Simulation summary

Crystal & Space group & Functional & Result & observed \\
\hline
barium sulfate (BaSO$_{4}$) & #63 & DFT (PBE) & volume 17.5 Å³/atom & BaSO4 (Pnma): volume 14.45 Å³/atom (diffraction) \\
MgHfNi$_{2}$P$_{2}$ & #11 & r2SCAN meta-GGA & density 7.78 g/cm³; cohesive energy 4.92 eV/atom; states at Fermi level 0.229 per eV per atom & - \\
K3TaSe6 & P-42m & PET-MAD, harmonic (on a structure that the potential relaxed and DFT didn't) & lowest optical phonon at Γ (negative if imaginary) by a learned potential -37 cm⁻¹; highest phonon at Γ without the LO shift by a learned potential 289 cm⁻¹; lowest phonon among the waves that double the cell (negative if imaginary) by a learned potential -33 cm⁻¹; most imaginary phonon (negative, or 0 if there is none) by a learned potential -37 cm⁻¹; top of the phonon spectrum by a learned potential 293 cm⁻¹ & - \\
RbLi2P & Pmmn, #59 & LAK & net magnetic moment 0.00 μB/atom & - \\
lithium metaborate (LiBO$_{2}$) & #13 & HSE06 hybrid DFT & computed least direct gap 7.48 eV & LiBO2 (P21/c): optical gap 7.56 eV (vacuum-UV transmission cutoff) \\
NaCuNiF$_{6}$ & #163 & r2SCAN+U & formation energy -2.22 eV/atom & - \\
EuB2O3F2 & P21 & r2SCAN+U, with Eu²⁺ and U = 5 eV & position of the lowest empty 4f level by r2SCAN+U 12.8 eV; position of the highest filled 4f level by r2SCAN+U 2.0 eV & - \\
PbHgF$_{3}$ & #139 & r2SCAN+rVV10 & density 9.32 g/cm³; energy above competing phases 52 meV/atom; cohesive energy 3.35 eV/atom & - \\
Ca$_{2}$YSbO$_{6}$ & #14 & DFT (PBE) & net magnetic moment 0.00 μB/atom & - \\
potassium enneachloroditungstate(III) (K$_{3}$W$_{2}$Cl$_{9}$) & #146 & r2SCAN+U & largest atomic moment 1.86 μB; magnetisation 0.18 T & - \\
molybdenum trifluoride (MoF$_{3}$) & #221 & r2SCAN+U & largest atomic moment 1.74 μB; magnetisation 0.00 T; lead of parallel spins over the best other order -91 meV per magnetic atom & MoF3 (distorted ReO3 type, R-3c): ordered moment 3 μB (for Mo) \\
RbEu(CO$_{3}$)$_{2}$ & #148 & the free ion's multiplets & free f ion's effective moment at 300 K 3.1 μB & - \\